| Compound | Space group | Case | Method | Remark | Result | measured |
|---|---|---|---|---|---|---|
| MgPbSnSe3 | P3m1 | - | PET-MAD-S 1.6 (machine-learned potential) | - | lowest zone-centre optic mode frequency (negative when imaginary) 48.17 cm⁻¹ | - |
| Cu2Ti | Cmcm, #63 | - | PET-OMat-S (machine-learned potential) | - | atomic volume 13 Å3/atom | - |
| TiAuZnAl | Pmmm | on the lattice of TiAuZnGa | PET-OMAD-S (machine-learned potential) | without LO-TO splitting | highest phonon wavenumber at q = 0 (without LO–TO splitting) 346 cm⁻¹ | - |
| TaRu2Co | P4/mmm, #123 | - | r²SCAN | - | ρ_ab (phonon-limited, 300 K) 13.49 μΩ·cm; phonon resistivity ρ_ph parallel to c at room temperature 13.91 μΩ·cm; λ_e-ph 0.540; electron mean free path at room temperature 5.535 nm | - |
| ordered Mg0.4Hg0.6Se0.2Te0.8 | R3m, #160 | at the lattice parameters of Mg2Hg3STe4 | r²SCAN | - | mean nearest-neighbour distance 2.748 angstrom; mean distance d_avg of the 4 nearest atoms from the Se site 2.711 angstrom | - |
| ordered In0.75Al0.25Sb0.25As0.75 | Pmm2, #25 | at 2 gigapascals | HSE | - | calculated energy band gap 0.7 eV | - |
| B2Al2N3As | Cmm2, #35 | - | DFT-LDA | - | calculated energy band gap 0.0 eV | - |
| In3GaSb2As2 | P3m1 | - | mBEEF | - | atomic volume 30 Å3/atom | - |
| Pd5Sn | R32, #155 | - | HSE | - | elastic stiffness c33 270.0 GPa; elastic stiffness c44 33.60 GPa; isotropic Poisson ratio (VRH) 0.380; isotropic aggregate V_P 4.419 km s⁻¹; polycrystalline transverse sound velocity 1.947 km s⁻¹; elastic Debye temperature θ_D 261.8 K | - |
| strontium telluride (SrTe) | Pm-3m, #221 | at the lattice parameters of BaTe | r²SCAN | - | calculated energy band gap 1.1 eV | unstrained SrTe (Fm-3m): smallest direct gap 3.6 eV (optical spectroscopy) |
| Ti2VMoC4 | P2/m, #10 | - | r2SCAN-L | doubtful: it includes the strain energy of another functional's geometry | ΔE_f -0.7 eV/atom | - |
| ordered SbIn0.5Ga0.5S3 | R3, #146 | - | HSE | - | ΔE_f -0.4 eV/atom | - |